According to optB86b-vdW, inyoite (CaB3O3(OH)5·4H2O) (remark: it relaxed far from the starting structure) has a formation energy from the elements of -1.61 eV/atom.

At the rev-vdW-DF2 level, GdRu2 (space group P63/mmc) shows a formation energy from the elements of -0.26 eV/atom. Measurements on it find a formation enthalpy of -65.1 kJ/mol (powder, direct synthesis calorimetry).

According to HSE06+D3, Rb2CuCl4 (space group Cmce) has a formation energy from the elements of -1.63 eV/atom.

At the r2SCANh level, tetragonal spinel lithium zinc niobate shows a formation energy from the elements of -2.49 eV/atom.

At the DFT-r2SCAN level, CdI2-type titanium ditelluride shows a formation energy from the elements of -0.83 eV/atom. In the lab, TiTe2 (P-3m1) shows a formation enthalpy of -50.9 kcal/mol, or -0.736 eV/atom.

According to revPBE+D3, sodium oxide (Na2O) (space group Fm-3m) has a formation energy from the elements of -1.33 eV/atom. Experimentally, Na2O (Fm-3m) has a formation enthalpy of -99.4 kcal/mol (anti-fluorite, 298 K).

At the r2SCAN+rVV10 level, hexagonal titanium diboride shows a formation energy from the elements of -1.13 eV/atom. In the lab, TiB2 (P6/mmm) shows a formation enthalpy of -323.84 kJ/mol (AlB2 type, 298 K).

According to PBE0, cubic barium titanate (space group Pm-3m) has a formation energy from the elements of -3.24 eV/atom. As measured, BaTiO3 (P4mm) has a formation enthalpy of -1659.8 kJ/mol (298 K).

According to PBE+D3, antifluorite Mg2Ge (space group Fm-3m) has a formation energy from the elements of -0.28 eV/atom. Experiment gives Mg2Ge (Fm-3m) a formation enthalpy of -115.2 kJ/mol (cubic, 298 K).

According to revTPSS, C15 LaRu2 (space group Fd-3m) has a formation energy from the elements of -0.03 eV/atom.

At the PBE+D3 level, szomolnokite (FeSO4·H2O) (space group C2/c) (remark: D3 may have made this false) shows a formation energy from the elements of -1.22 eV/atom. When FeSO4·H2O (C2/c) is measured, the formation enthalpy is -297.3 kcal/mol for FeSO4(H2O) (szomolnokite).

At the r2SCAN0 level, Ba3Zr2S7 (barium zirconium sulfide) (space group P4_2/mnm) shows a formation energy from the elements of -2.29 eV/atom.

At the rVV10 level, BaFe12O19 (space group P63/mmc) shows a formation energy from the elements of -1.55 eV/atom.

At the revPBE+D3 level, cubic perovskite potassium manganese fluoride shows a formation energy from the elements of -2.56 eV/atom.

At the revPBE level, dicalcium cuprate (Ca2CuO3) (space group Immm) shows a formation energy from the elements of -2.02 eV/atom.

According to revTPSS, Cs2SO4 (space group Pnma) has a formation energy from the elements of -1.87 eV/atom. Measurements on it find a formation enthalpy of -1420 kJ/mol (II, 298 K).

At the MACE-MPA-0 (a learned potential that was trained on PBE), at its own relaxed structure and not DFT's level, YCu (space group Pm-3m) shows a formation energy from the elements of -0.24 eV/atom. When YCu (Pm-3m) is measured, the formation enthalpy is -39 kJ/mol.

According to BLYP, Co2Al5 (space group P63/mmc) has a formation energy from the elements of -0.48 eV/atom. In the lab, it shows a formation enthalpy of -70 kcal/mol (hexagonal).

At the PET-OMat (a learned potential that was trained on PBE), at its own relaxed structure and not DFT's level, CrB-type ScSi (space group Cmcm) shows a formation energy from the elements of -0.83 eV/atom.

According to RPBE, rock-salt LaSe (space group Fm-3m) has a formation energy from the elements of -1.91 eV/atom. Experiment gives LaSe (Fm-3m) a formation enthalpy of -398.5 kJ/mol (298 K).

At the PBE0 level, BSb (space group F-43m) shows a formation energy from the elements of 0.29 eV/atom.

At the MS2 level, K2ZnSn2Se6 (space group P4/ncc) shows a formation energy from the elements of -0.76 eV/atom.

According to vdW-DF2, Re2C (rhenium carbide) (space group P6_3/mmc) has a formation energy from the elements of 0.09 eV/atom.

According to revPBE+D3, Hg3AsS4Br (space group P63mc) has a formation energy from the elements of -0.22 eV/atom.

At the vdW-DF3-opt2 level, orthorhombic indium vanadate shows a formation energy from the elements of -2.20 eV/atom.

According to MS2, cobalt orthosilicate (Co2SiO4) (space group Pnma) has a formation energy from the elements of -1.79 eV/atom. In the lab, it shows a formation enthalpy of -353 kcal/mol (single crystal, 298 K).

At the BEEF-vdW level, Re3B (rhenium boride) (space group Cmcm) shows a formation energy from the elements of -0.21 eV/atom.

At the DFT-r2SCAN level, monoclinic potassium chlorate (space group P2_1/m) shows a formation energy from the elements of -0.81 eV/atom. Measurements on it find a formation enthalpy of -391 kJ/mol (298 K).

At the DFT (LDA) level, chalcopyrite CuAlSe2 (space group I-42d) shows a formation energy from the elements of -0.62 eV/atom.

At the AM05 level, B2 AgMg (space group Pm-3m) shows a formation energy from the elements of -0.23 eV/atom. In the lab, it shows a formation enthalpy of -36.9 kJ/mol (at 273 K, by solution calorimetry).

At the DFT-PBEsol level, ruthenium sesquisilicide (Ru2Si3) (space group Pbcn) shows a formation energy from the elements of -0.69 eV/atom.

According to OFR2, NaAlGe (sodium aluminum germanide) (space group P4/nmm) has a formation energy from the elements of -0.23 eV/atom.